DFT results

Formula, Space group, experimental value, Theory, ΔE_f [eV/atom]
GeAs2Te4, R-3m, -, r2SCAN+D4, 0.01
ScCrMn, Amm2, -, GGA-PBEsol, -0.01
ordered PbHf0.5Zr0.5O3, R3, -, r2SCAN meta-GGA, -2.75
Bi2 La2 Rh3, Pmmn, -, r2SCAN+rVV10, -0.80
Ba2 Mo3 O10, C2/m, -, r2SCAN+U, -2.45
Sn1 Sr2, Pnma, -, HSE06 hybrid DFT, -0.69
Br2 P1 Rh1, C2/m, -, HSE06+D3, -0.41
Cu1 O1 Zr3, Cmcm, -, r2SCAN meta-GGA, -1.28
Bi8Te3, R-3m, -, rev-vdW-DF2, -0.10
AlB2-type yttrium disilicide, -, -, r2SCAN+rVV10, -0.57
MgFeSiO4, Pnma, -, r2SCAN+U, -2.68
Ca2 Li1 Nb3 O10, P21/c, -, HSE06 hybrid DFT, -2.89
Na4Sr2TiAs4, Cmc21, -, HSE06 hybrid DFT, -0.89
Ca2 Mn6 Sc1 Si6, I4/mmm, -, r2SCAN meta-GGA, -0.49
Ga3 Y4 Zn1, Imm2, -, r2SCAN meta-GGA, -0.66
Sb2Cl7F3, C2, -, r2SCAN+D4, -1.37
In7 Ni3, Im-3m, "formation enthalpy -176.9 kJ/mol (298.15 K, experimental value quoted from Schmid)", r2SCAN meta-GGA, -0.18
HgBeTe2, I-42d, -, r2SCAN+rVV10, -0.30
Ba1 Ho2 O4, Pnma, -, r2SCAN meta-GGA, -3.64
antimony trifluoride, Ama2, "formation enthalpy -915.5 kJ/mol (orthorhombic, 298 K)", r2SCAN+D4, -2.50
Ga2 Ni6 Tb3, Im-3m, -, r2SCAN meta-GGA, -0.54
NaTaO3, R-3c, "NaTaO3 (orthorhombic perovskite, Pnma): formation enthalpy -1378 kJ/mol (powder, 298 K, oxide melt solution calorimetry with thermochemical cycle)", B3LYP, -2.92
ordered Mg0.125Zn0.875Se, C2, -, r2SCAN meta-GGA, -0.92
Ni5 Ta1 Zn2, I4/mmm, -, GGA-PBEsol, -0.34